Simulation summary

TlPbI3 (thallium lead iodide) (Cmcm, No. 63), [001], [100] shear strain component = +1.5% | DFT (PBE) (remark: without LO-TO splitting) | maximum zone-center phonon frequency (no LO-TO splitting): 97 cm⁻¹
ordered Ga0.5Al0.5P0.75As0.25 (Amm2, No. 38), [001], [010] shear strain component = +1.8% | DFT (PBEsol) (remark: without LO-TO splitting) | maximum zone-center phonon frequency (no LO-TO splitting): 428 cm⁻¹
S5 Se2 Zn7 (I-4m2, No. 119) | Stillinger-Weber (force field) (remark: without LO-TO splitting) | maximum zone-center phonon frequency (no LO-TO splitting): 464 cm⁻¹
Al2 Au1 Co1 Tl2 (R-3m, No. 166) | MACE-MPA-0 (machine-learned potential) (remark: without LO-TO splitting) | maximum zone-center phonon frequency (no LO-TO splitting): 333 cm⁻¹
Hf2 Si4 Ta1 Ti1 (Pmmm, No. 47) | PET-OMat-S (machine-learned potential) (remark: without LO-TO splitting) | maximum zone-center phonon frequency (no LO-TO splitting): 363 cm⁻¹
beta-tin silicon | PBE+D3 (remark: without LO-TO splitting) | maximum zone-center phonon frequency (no LO-TO splitting): 336 cm⁻¹ [observed: Si (diamond cubic, Fd-3m): highest zone-centre phonon 520 cm⁻¹ (single crystal, micro-Raman)]
Ga5 Ge1 Pb2 (P3m1, No. 156) | PET-MAD-S 1.6 (machine-learned potential) (remark: without LO-TO splitting) | maximum zone-center phonon frequency (no LO-TO splitting): 286 cm⁻¹
Ca3 O4 Zn1 (Pm-3m, No. 221) | DFT (PBEsol) (remark: without LO-TO splitting) | maximum zone-center phonon frequency (no LO-TO splitting): 410 cm⁻¹
Al2 N1 P1 (P3m1, No. 156) | PET-OMat-S (machine-learned potential) (remark: without LO-TO splitting) | maximum zone-center phonon frequency (no LO-TO splitting): 628 cm⁻¹
Mg2 Pd1 Zn1 (P4/mmm, No. 123), [110] axis strained by -3%, remaining dimensions unchanged | PET-OMat-S (machine-learned potential) (remark: without LO-TO splitting) | maximum zone-center phonon frequency (no LO-TO splitting): 282 cm⁻¹
ordered Sn0.5Ge0.25Si0.25 (R3m, No. 160), 1.5 GPa | DFT (PBEsol) (remark: without LO-TO splitting) | maximum zone-center phonon frequency (no LO-TO splitting): 373 cm⁻¹
galena (PbS) (Fm-3m), +1.5% uniaxial strain along [001], other dimensions held | PET-OMat-S (machine-learned potential) (remark: without LO-TO splitting) | maximum zone-center phonon frequency (no LO-TO splitting): 39 cm⁻¹ [observed: unstrained PbS (Fm-3m): highest zone-centre phonon 65 cm⁻¹ (at 300 K)]